DFT results

ilmenite-type MnSnO3 (R-3); r²SCAN; volume 12.1 Å³/atom; vs measured: volume 12.02 Å³/atom (diffraction)